First-principles data

r²SCAN+rVV10 run on monoclinic potassium iron selenide (KFeSe2) [No. 15] finished: average volume per atom = 27 A^3/atom
r2SCAN run on monoclinic Ru2AsP3 [No. 6] finished: average volume per atom = 15 A^3/atom
r2SCAN run on monoclinic gadolinium phosphide (GdP5) [No. 11] finished: average volume per atom = 21 A^3/atom; vs experiment: volume 20.33 Å³/atom (diffraction)
r2SCAN run on B2 CoFe [No. 221] finished: average volume per atom = 11 A^3/atom; vs experiment: volume 11.66 Å³/atom (diffraction)